Compound & Space group & System & Method & Remark & Result & measured \\
\hline
tetragonal HfO$_2$ & - & (100) surface plane, 5.3 Å film & GGA-PBE & - & electron affinity 2.0 eV & HfO2 (phase not stated): electron affinity = 2.7 eV \\
ordered GaAs$_{0.5}$Sb$_{0.5}$ & #156 & neutral gallium antisite on the arsenic site, 36-atom cell & optB88-vdW & - & density of states within about 0.4 eV of the Fermi level 0.189 states/eV per atom & - \\
HfSiO$_4$ & #119 & - & SevenNet-0+D3(BJ) (machine-learned potential) & - & formation energy -3.0 eV per atom & HfSiO4 (I41/amd): formation enthalpy = -2050 kJ/mol, or -3.542 eV/atom (powder, 298 K, drop solution calorimetry) \\
MnNiTiO$_4$ & #74 & - & rigid-ion Morse (force field) & not the ground state & bulk modulus 151 GPa & - \\
SiGeC$_4$N$_8$ & #215 & - & GGA-PBE & doubtful & hole mass (harmonic mean over directions) 1.082 m_e & - \\
LaPdGa$_3$ & #119 & neutral gallium vacancy (5-fold site), 25-atom cell, from the pure elements & GGA-PBE & doubtful: it includes the strain energy of another functional's geometry & formation energy 0.8 eV & - \\
CsSrBr2Cl & Pm & - & LAK & doubtful & hole mass (harmonic mean over directions) 1.723 m_e & - \\
Ti$_3$Co$_3$SiGe$_2$ & #174 & - & WC & - & theoretical band gap 0.0 eV & - \\
Al3P2As & P3m1 & neutral P interstitial, under -1.2% of biaxial strain in the (0001) plane ({111} on the underlying cubic axes), 24-atom cell, from the pure elements & rSCAN & doubtful: it includes the strain energy of another functional's geometry & formation energy 3.8 eV & - \\
GeSiN$_2$O & #8 & antimony substituting for silicon, 1 in 6 & GGA-PBEsol & - & net spin moment of the cell 1 μB; largest spin moment on one atom 0.211 μB & - \\
NaNbSe$_2$ & #194 & under +1.2% of biaxial strain in the (0001) plane & GGA-PBEsol & - & lattice constant a 3.559 Å; lattice constant c 14.77 Å & unstrained NaNbSe2 (P63/mmc): a = 3.476, c = 15.366 Å (diffraction) \\
Sn$_5$SiGe$_6$ & #157 & neutral germanium vacancy (site 1 of 3), 36-atom cell & B3LYP & doubtful & net spin moment of the cell 0.000 μB & - \\
HfGeTe$_4$ & #36 & (110) surface plane, 7.7 Å film & vdW-DF-cx & - & ionization potential 4.8 eV & - \\
Hf4SiGe3O16 & P-43m & - & GGA-PBE & doubtful & hole mass (harmonic mean over directions) 2.829 m_e & - \\
Ge$_2$N$_2$O & #36 & (010) surface plane, 11.6 Å film & HSE06@PBE & - & theoretical band gap 3.1 eV & - \\
SrZnNF & #129 & (100) surface plane, 5.5 Å film & AM05 & - & ionization potential 3.2 eV & - \\